Simulation summary

crystal, space group, system, functional, remark, result, experiment
SrHg4Ge3, P4/mmm, -, DFT-PBEsol, -, incompressibility 56 GPa, -
Co2CuAl, P4/mmm, -, DFT-PBEsol, -, cell parameter a 3.574 Å; lattice constant c 3.491 Å; mass per unit volume 7.759 g/cc; mean NN distance 2.498 Å, -
Hf2VS2Se4, P-3m1, -, HSE06+D3(BJ), doubtful, computed energy band gap 0.37 eV, -
wurtzite AlN, P63mc, +1.5% shear strain between [1-100] and [11-20], DFT-HSE06, -, computed direct band gap 5.616 eV; hole effective mass (harmonic mean over directions) 0.672 m_0; energy relative to the unstrained structure 0.989 meV/atom; tangential stress 1.995 GPa, "unstrained AlN (2H, P63mc): band gap = 6.2 eV (direct)"
CuTi2Sb3, P-4m2, -, PBEsol+DMFT, -, maximum PM-phase persistent d-shell moment 0.245 μB; largest instantaneous d-shell magnetic moment 1.665 μB; quasiparticle mass enhancement factor m*/mb 1.210, -
NaErTe2, R-3m, -, MACE-MPA-0 (machine-learned potential), -, isotropic shear modulus μ (Hill approximation) 19.16 GPa; Hill Young's modulus EH 46.98 GPa; elastic stiffness constant C11 65.99 GPa; elastic stiffness constant C12 16.12 GPa; elastic stiffness constant C13 14.07 GPa; elastic stiffness constant C33 42.54 GPa, -
Ba4TiRu3O12, R-3m, at a pressure of 2.5 GPa, MS1, "doubtful: the average over energy may be far from the value at the Fermi level itself, and can even change the other way", density of electronic states g(E) within roughly 0.4 eV on either side of the Fermi level 0.302 states/eV per atom; spin polarization around the Fermi energy -42.85 %, -
SrNiO3, P63mc, -, DFT-HSE06, -, cell parameter a 5.405 Å; lattice constant c 4.778 Å; mass per unit volume 5.338 g/cc; mean NN distance 2.003 Å; shortest center-to-vertex distance in the O coordination polyhedron 1.844 Å; d_max from O to its first coordination shell 1.859 Å, -
CaIn2Sb, P4/mmm, -, DFT-r2SCAN, -, volume 27.1 Å3/atom, -
V2NiRh, Cmcm, -, MACE-MPA-0 (machine-learned potential), without LO-TO splitting, highest phonon wavenumber at q = 0 (without LO–TO splitting) 235 cm^-1, -
Ni2Fe3Co2, Imm2, -, MACE-MPA-0 (machine-learned potential), -, incompressibility 166 GPa, -
SnGeSe4, P-42c, -, DFT-r2SCAN, without LO-TO splitting, highest phonon wavenumber at q = 0 (without LO–TO splitting) 306 cm^-1, -
YRuIr, Imma, -, SCAN, -, density of electronic states g(E) within roughly 0.2 eV on either side of the Fermi level 0.915 states/eV per atom, -
Co2GaGe, Fm-3m, -, WC, -, density of electronic states g(E) within roughly 0.2 eV on either side of the Fermi level 0.400 states/eV per atom; average Fermi velocity 4.647 10⁵ m/s; spin polarization around the Fermi energy 32.77 %; largest atomic spin magnetic moment 0.612 μB, -
Li3LaAs2, P-3m1, -, DFT-r2SCAN, -, volume 19.2 Å3/atom, -
Ge3Sn2SeTe4, Imm2, -, DFT-PBEsol, -, computed energy band gap 0.00 eV, -
HfSeI2, R3m, -, DFT (LDA), doubtful: it relaxed to a cell whose proportions differ from the given one's by over 8%, softest optical mode frequency at q = 0 (negative if unstable) 88.00 cm^-1, -
La4RuAg3, Pmm2, -, DFT-r2SCAN, -, θD^el 151.0 K, -
MnPd5Ni6, Pmm2, -, MACE-MPA-0 (machine-learned potential), without LO-TO splitting, highest phonon wavenumber at q = 0 (without LO–TO splitting) 257 cm^-1, -
ScNi2, Fd-3m, -, DFT-r2SCAN, -, cell parameter a 6.857 Å; mass per unit volume 6.688 g/cc; mean NN distance 2.564 Å, a = 6.906 Å (diffraction)
Ni4IrPdGe2, P-4m2, -, HSE03, -, density of electronic states g(E) within roughly 0.2 eV on either side of the Fermi level 0.667 states/eV per atom, -
Cs2HfF4Cl2, C2/m, -, TM, doubtful: it relaxed to a cell whose proportions differ from the given one's by over 8%, formation energy -3.07 eV per atom, -
orthorhombic tridymite (SiO2), C2221, -, TPSS, doubtful, hole effective mass (harmonic mean over directions) 2.147 m_0, -
LaIr2Ga2, P4/nmm, -, r2SCAN+rVV10, -, density of electronic states g(E) within roughly 0.2 eV on either side of the Fermi level 0.423 states/eV per atom, -